DFT results

The (001) surface of TiRuGe (P4/nmm) (18.2 Å film) was studied in PET-MAD-S 1.6 (machine-learned potential), where its surface energy equals 0.95 J/m2.
orthorhombic nickel germanide was studied in MACE-MPA-0 (machine-learned potential), where its average volume per atom equals 13.7 Å^3/atom. In the lab, NiGe (Pnma) shows a volume of 13.40 Å³/atom (diffraction).
Within DFT-PBEsol, a F_i⁰ center in PbFCl (#59) (24-atom simulation cell, -2% equibiaxial strain parallel to (100)) is found to have a total spin moment per cell of 1 μB and a maximum atom-resolved spin moment of 0.316 μB.
Within optB88-vdW, a C_N⁰ center (site 2 of 2) in Ti4CN3 (#166) (32-atom simulation cell) is found to have a density of states within about 0.4 eV of the Fermi energy of 0.350 states/eV per atom.
A Cu_Ni center in CrB-type nickel monoboride (sublattice concentration 1/12) was studied in DFT-r2SCAN, where its density of states within about 0.4 eV of the Fermi energy equals 0.304 states/eV per atom.
The (10-10) facet of Al5GaN6 (#157) (4.7-Å-thick slab) was studied in DFT-HSE06, where its electron affinity equals 2.98 eV.
Within DFT-PBEsol, the (11-20) facet of TaSi3C4 (#156) (6.3-Å-thick slab) is found to have an average distance from each atom to its closest neighbor of 1.847 Å, a z_max − z_min of the slab's atomic positions of 5.011 Å and a minimum atomic pair distance r_min of 1.771 Å.
Within PET-MAD-S 1.6 (machine-learned potential), InGa2Al2As5 (R3m) (remark: without LO-TO splitting) is found to have an ω_max(Γ) of 374 cm⁻¹.
The (110) surface of ScB2N3 (C2/m) (7.6 Å film) was studied in DFT-PBEsol, where its electron affinity equals 2.85 eV.
The (110) facet of tantalum (Ta) (#229) (21.1-Å-thick slab) was studied in DFT-PBEsol (remark: doubtful: it includes the strain energy of another functional's geometry), where its surface energy equals 2.55 J/m2. When Ta (Im-3m) is measured, the mean surface energy is 2.5 J/m² (solid-vapor, at the melting point).
Within MACE-MPA-0 (machine-learned potential), ZrGeHf4O12 (#23) is found to have a heat of formation of -3.12 eV per atom.
The (10-10) facet of wurtzite aluminum nitride (#186) (13.6-Å-thick slab) was studied in MS2 (remark: doubtful: it includes the strain energy of another functional's geometry), where its surface energy equals 2.31 J/m2.